DFT results

formula	space group	system	lab value	method	remark	result
InGa2B2As5	No. 8	-	-	DFT-LDA	-	computed E_LUMO − E_HOMO 0.000 eV
Al2B4N5As	Cm	neutral N vacancy (site 1 of 5), 24-atom cell	-	HSE	-	computed E_LUMO − E_HOMO 0.000 eV
α-CuP2O4H4	-	-	-	HSE06+D3(BJ)	-	computed E_LUMO − E_HOMO 4.201 eV; largest local magnetic moment (spin contribution) 0.776 Bohr magnetons
α-MoO3	-	Ge substitutional on O (GeO) (site 1 of 3), 4.17% Ge doping	-	DD-r²SCANH	doubtful: the moment doesn't fit the electron count, so bands are partly filled on this k-mesh	computed E_LUMO − E_HOMO 0.000 eV; total spin magnetic moment of the cell 1.5 Bohr magnetons; largest local magnetic moment (spin contribution) 0.409 Bohr magnetons
Sn3Ge12Si	No. 156	In substitutional on Sn (InSn) (site 2 of 3), substitution level 1/9	-	BEEF-vdW	-	computed E_LUMO − E_HOMO 0.000 eV
Sn2TiO4	P42/mbc	C substituting for O (next to 1 Sn and 2 Ti), 1 in 16	-	HSE	-	computed E_LUMO − E_HOMO 0.755 eV
Cu3Nb2O8	No. 2	-	ordered moment 0.69 μB (triclinic, polar helicoidal magnetic phase, powder, for Cu, 1.6 K)	HISS	not the ground state	computed E_LUMO − E_HOMO 3.903 eV; largest local magnetic moment (spin contribution) 0.793 Bohr magnetons
In5GaP5Sb	No. 25	neutral vacant In site (VIn) (site 2 of 5), periodic cell with 24 atoms	-	HSE	-	computed E_LUMO − E_HOMO 0.000 eV
Hf2TiS4Se2	No. 164	Bi substitutional on Se (BiSe), substitution level 1/8	-	HSE06+D3(BJ)	-	computed E_LUMO − E_HOMO 0.000 eV
In3Ga5As8	No. 1	-	-	GGA-PBEsol	-	computed E_LUMO − E_HOMO 0.000 eV
scheelite-type BaMoO4	-	Mn substitutional on Mo (MnMo), substitution level 1/4	-	HSE	-	computed E_LUMO − E_HOMO 2.133 eV; total spin magnetic moment of the cell 1 Bohr magnetons; largest local magnetic moment (spin contribution) 0.856 Bohr magnetons
Cs2BiCl5	I4mm	neutral Bi vacancy, 32-atom cell	-	DD-r²SCANH	-	computed E_LUMO − E_HOMO 3.078 eV; total spin magnetic moment of the cell 1 Bohr magnetons; largest local magnetic moment (spin contribution) 0.305 Bohr magnetons
Al5P4Sb	Cm	neutral P interstitial, 30-atom cell	-	DFT-LDA	-	computed E_LUMO − E_HOMO 0.000 eV
Ba2CdTeO6	Fm-3m	neutral O vacancy, 30-atom cell	-	PBE0	-	computed E_LUMO − E_HOMO 1.214 eV
In7As3Sb4	No. 8	neutral vacant In site (VIn) (site 6 of 7), periodic cell with 42 atoms	-	CAM-B3LYP	-	computed E_LUMO − E_HOMO 0.000 eV; largest local magnetic moment (spin contribution) 0.113 Bohr magnetons
Ag2HgSnS4	Pmn21	Cl substituting for S (site 2 of 3), 1 in 16	-	DFT-LDA	-	computed E_LUMO − E_HOMO 0.000 eV